DFT results

- rhombohedral Sb2S3 (antimony(III) sulfide) (space group R-3m, #166), two-dimensional (2D) nanosheet, 1 ML: r2SCAN+D4 IP 5.94 eV
- rutile germanium oxide(100), 6.6 Å thick film: HSE03 IP 9.53 eV
- rhombohedral NaYF4 (sodium yttrium tetrafluoride) (space group R-3m, #166), (11-20) facet, 7.7 Å thick film: DFT-LDA IP 7.75 eV
- Bi2Te2Se (space group R-3m), sheet, 2 layers: HSE06@PBE IP 5.19 eV
- zinc-blende aluminium phosphide(110), 5.8 Å thick film: PBE+D3(BJ) IP 5.58 eV
- tetragonal ordered Sn0.5Si0.5O2(100) (space group P-421m, #113), 6.8 Å thick film: PBE0@PBE IP 9.40 eV
- rhombohedral LaAgO2(11-20) (space group R-3m, #166), 7.6 Å thick film: HSE06@PBE IP 5.30 eV
- příbramite (CuSbSe2) (space group Pnma), (010) surface, 10.1 Å film: DFT (PBE) IP 4.94 eV; vs experimental value: CuSbSe2 (Pnma): ionisation energy 4.88 eV (hydrazine solution-processed film)
- rock-salt yttrium mononitride(001) (space group Fm-3m, #225), 14.6 Å thick film: LAK IP 3.47 eV
- beta-gallium(II) selenide (space group P63/mmc, #194), two-dimensional (2D) nanosheet, 2 layers thick: HSE06@PBE IP 5.86 eV; vs experimental value: GaSe (phase not stated): ionisation energy 5.4 eV
- cubic K2SiF6 (space group Fm-3m), (110) surface, 5.7 Å film: DFT (PBE) IP 8.04 eV
- Ga2AlNAs2 (space group I-4m2), (100) surface, 7.6 Å film: r2SCAN meta-GGA IP 4.90 eV
- β-platinum diiodide(010) (space group P21/c, #14), 12.8 Å thick film: DFT (PBEsol) IP 5.53 eV
- SiSSe (space group P3m1), sheet, 2 layers: PBE+D3(BJ) (remark: doubtful) IP 5.91 eV
- PbGeSSe (space group Pmn21), (100) surface, 8.1 Å film: HSE06 hybrid DFT IP 5.05 eV
- zinc-blende CdTe (space group F-43m), (110) surface, 13.8 Å film: DFT (PBEsol) IP 5.25 eV; vs experimental value: ionisation energy 5.78 eV ((110) face)
- rhombohedral tungsten disulphide, two-dimensional (2D) nanosheet, 3 layers thick: DFT (PBEsol) (remark: doubtful) IP 4.92 eV; vs experimental value: WS2 (R3m): ionisation energy 5.74 eV (film, 1 layer)
- orthorhombic Ta2O5 (tantalum(V) oxide) (space group Cmmm, #65), (010) facet, 13.0 Å thick film: DFT-LDA IP 5.91 eV
- trigonal ordered Sc0.5In0.25Al0.25N(11-20) (space group P3m1, #156), 6.9 Å thick film: HSEsol IP 5.19 eV
- rhombohedral antimony tritelluride (space group R-3m, #166), two-dimensional (2D) nanosheet, 2 layers thick: r2SCAN+D3(BJ) IP 4.83 eV
- rhombohedral ordered In0.6Al0.4P(11-20) (space group R3m, #160), 6.1 Å thick film: AM05 IP 5.29 eV
- zinc-blende GaN (space group F-43m), (110) surface, 4.9 Å film: WC IP 5.53 eV; vs experimental value: GaN (P63mc): ionisation energy 7.5 eV (p-type; sum of electron affinity and band gap)
- tetragonal MgPbO2 (space group P4mm, #99), two-dimensional (2D) nanosheet, 2 layers thick: rev-vdW-DF2 (remark: doubtful) IP 4.36 eV
- rhombohedral ordered Cd0.2Zn0.8Se(11-20) (space group R3m, #160), 6.2 Å thick film: rev-vdW-DF2 IP 5.84 eV
- tetradymite-type Sb2SeTe2, two-dimensional (2D) nanosheet, 1 ML: r2SCAN+D4 IP 5.01 eV
- chalcopyrite AgGaS2 (space group I-42d), (110) surface, 4.0 Å film: DFT (PBE) IP 6.20 eV
- WMoS3Te (space group Pm), sheet, 1 layer: PBE0@PBE (remark: doubtful) IP 6.49 eV
- tetragonal BaClBr(100) (space group P4/nmm, #129), 12.3 Å thick film: rev-vdW-DF2 IP 7.41 eV
- tetragonal ordered Sc0.5In0.5N(110) (space group P4/mmm, #123), 9.1 Å thick film: HSEsol IP 4.34 eV
- wurtzite gallium(III) antimonide(11-20) (space group P63mc, #186), 8.8 Å thick film: revPBE IP 4.70 eV; vs experimental value: GaSb (F-43m): ionisation energy 4.8 eV (photoemission threshold)
- orthorhombic Li2SiO3 (dilithium metasilicate) (space group Cmc21, #36), (110) facet, 9.2 Å thick film: PBE+D3(BJ) IP 6.78 eV
- tetragonal ordered Cd0.5Zn0.5O(110) (space group P4/mmm, #123), 4.5 Å thick film: PW91 IP 4.58 eV